DFT results

With PBEsol, we obtain for WO3 (P4/nmm) a calculated lowest direct bandgap of 0.573 eV. In experiments on WO3 (P21/c), the smallest direct gap is 3.5 eV (direct optical gap, photoelectrochemical).
Calculations on hexagonal O2WZr (No. 174) with PBEsol yield a calculated energy gap of 0.00 eV.
With PBEsol, we obtain for tetragonal calcium pernitride (No. 139) a lattice parameter a of 3.545 angstrom, a c lattice constant of 5.902 angstrom, a mass density of 3.048 g/cm³ and a nearest-neighbor distance averaged over all atoms of 1.610 angstrom. Measurements on it find a = 3.575, c = 5.984 Å (298 K, powder X-ray diffraction).
With LDA, we obtain for Au4SrP2 (R-3m) a mean atomic volume of 18.8 A^3/atom.